First-principles data

- Ba3 Ir2 O9 [R-3c]: DFT-r2SCAN density 7.65 g/cm³, E_compound − E_competing phases -27 meV per atom, E_coh 5.19 eV per atom
- Y2Co2Se5 [Cm]: r²SCAN+rVV10 magnetic energy difference ΔE = E_other − EFM (lowest-energy other order) -155 meV per magnetic atom
- B3 K2 Na3 [P-3m1]: DFT-r2SCAN density 1.07 g/cm³, E_compound − E_competing phases 262 meV per atom, E_coh 2.73 eV per atom, DOS at the Fermi level 0.43 per eV per atom
- Mg2 Mn1 N4 W1 [P2_1]: DFT-r2SCAN largest atomic magnetic moment 3.84 μ_B, magnetisation μ0M 0.00 T, magnetic energy difference ΔE = E_other − EFM (lowest-energy other order) -84 meV per magnetic atom
- L12 Fe3Pt [Pm-3m]: DFT-r2SCAN volume per atom 13 A^3/atom [measured: volume = 12.97 Å³/atom (diffraction)]
- Zr7Mn2Ru2AlO2 [Imm2], (011) surface: DFT-r2SCAN surface energy per unit area 1.9 J/m²
- Co4 Ge2 Mn1 Ti1 [I4_1/amd], (102)-oriented surface: DFT-r2SCAN surface energy per unit area 2.1 J/m²
- Ba1 Be4 O5 [C2]: DFT-r2SCAN density 4.18 g/cm³, E_compound − E_competing phases 33 meV per atom, E_coh 6.07 eV per atom
- Hf2 N4 V1 [Pnma]: r²SCAN+rVV10 (remark: the magnetic order is undecided) net magnetization 0.1 μ_B/atom
- Ga3 In4 P3 Se6 [F222], (131)-oriented surface: r²SCAN+rVV10 surface energy per unit area 0.7 J/m²
- Co1 Mn1 Si3 [P-4c2]: DFT-r2SCAN elastic shear modulus 128 GPa, Young's modulus of elasticity 316 GPa
- Ga2 S4 Zn1 [P-3m1]: DFT-r2SCAN elastic shear modulus 23 GPa, Young's modulus of elasticity 60 GPa
- C1 O2 Ti4 [I4/mmm]: r²SCAN+rVV10 enthalpy of formation -1.9 eV per atom
- Bi2 Ni1 O6 Tc1 [R3]: r²SCAN+rVV10 theoretical energy band gap 1.3 eV
- Cu5MgO8 [P-1]: DFT-r2SCAN net magnetization 0.0 μ_B/atom
- Au1 Mo1 N1 [P-3]: DFT-r2SCAN net magnetization 0.0 μ_B/atom